Calculated properties

Calculations on CoSn-type PtTl with r2SCAN+rVV10 yield a ρ of 15.42 g/cm^3, an E_compound − E_competing phases of 22 meV/atom, an E_coh of 4.39 eV per atom and a density of states at the Fermi energy of 0.26 per eV per atom.
With r²SCAN, we obtain for Tl2UO4 (Cmce) a ρ of 8.88 g/cm^3, an E_compound − E_competing phases of 5 meV/atom and an E_coh of 5.27 eV per atom.
Calculations on Ti2W3N6 (P6_322, no. 182) with r²SCAN yield a ρ of 10.71 g/cm^3, an E_compound − E_competing phases of 45 meV/atom, an E_coh of 6.70 eV per atom and a density of states at the Fermi energy of 0.10 per eV per atom.
Calculations on P on S's site in AgCuInGaS4 (I-4) with the study of a defect (r2SCAN+rVV10, against HSE06's band edges) yield a defect formation energy E_f (E_F at midgap, most favorable chemical potentials) of 1.49 eV, an acceptor-related emission peak energy of 0.77 eV and a classical energy barrier to non-radiative capture at the defect of 1.30 eV.
With r2SCAN+rVV10, we obtain for the (1 1 0) facet of TlSe-type TlInS2 an ionization potential of 4.81 eV.
With r2SCAN+rVV10, we obtain for Sr3LaSbTe2Se (R3m, no. 160) a calculated band gap of 1.07 eV.
Calculations on an As_S center in As4S6 (Fd-3m, no. 227) with the study of a defect (r2SCAN+rVV10, against HSE06's band edges) yield a defect formation energy E_f (E_F at midgap, most favorable chemical potentials) of 1.47 eV.
Calculations on Ti2NiPd5 (Cmcm, no. 63) with r²SCAN yield a formation energy of -0.59 eV per atom.
With r²SCAN, we obtain for ZnGa2GeP4 (I-42m) an electronic part of the relative permittivity at the r²SCAN level of 9.92.
With r2SCAN+rVV10, we obtain for CuIn2VSe4 (C2) a net magnetization of 0.00 Bohr magnetons per atom.
Calculations on MgNi4P2 (P4_2/mnm, no. 136) with r²SCAN yield a formation energy of -0.57 eV per atom.
With r2SCAN+rVV10, we obtain for SrMg2Se3 (P-3m1, no. 164) a formation energy of -1.72 eV per atom.
Calculations on the (01-12) facet of Sr3TeS2 (P-3m1, no. 164) with r2SCAN+rVV10 yield an ionization potential of 4.17 eV.
With GGA-PBEsol, we obtain for LaY3Hf2Ta2N10 (Pm, no. 6) a ρ of 9.04 g/cm^3 and an E_compound − E_competing phases of 36 meV/atom.
Calculations on In5Zr5Nb4N6 (P3m1, no. 156) with r²SCAN yield a V/N of 15.7 Å³/atom.
Calculations on the (0 1 1) facet of ThTaN3 (Pnma, no. 62) with GGA-PBEsol yield a surface energy σ of 1.17 J/m².
With HSE, we obtain for Sr4Bi2O (P2_1/c, no. 14) a calculated band gap of 0.97 eV.
With HSE06 with spin-orbit coupling where it matters, over all directions, we obtain for Zn5BeGa2Al10O24 (C2, no. 5) (carriers: electrons) an electron band mass of 0.38 m_0.
Calculations on the (1 1 4) facet of D023 MnPd3 with BEEF-vdW, on RPBE's structures yield an adsorption energy ΔE_H calculated with the BEEF-vdW functional of -0.25 eV, an E_ads of CO (BEEF-vdW) of -1.66 eV and a BEEF-vdW adsorption energy difference E_ads(H) − E_ads(CO) of 1.41 eV.
With r2SCAN+U, we obtain for Co2O3 (R-3c, no. 167) a shear modulus μ of 172 GPa and a Young's modulus of 428 GPa.
Calculations on SrLaMnAlO6 (F-43m, no. 216) with GGA-PBEsol yield a formation energy of -2.88 eV per atom.
Calculations on La6(NH2)2As5 (C2/m, no. 12) with rev-vdW-DF2 yield a V/N of 22.2 Å³/atom.
Calculations on W3Si4 (I4/mmm, no. 139) with r²SCAN yield a formation energy of -0.27 eV per atom.
When Cu3SbS3 (I-43m) is measured, the volume is 19.51 Å³/atom (diffraction). Calculations on wittichenite-type Cu3SbS3 with r²SCAN yield a V/N of 19.1 Å³/atom.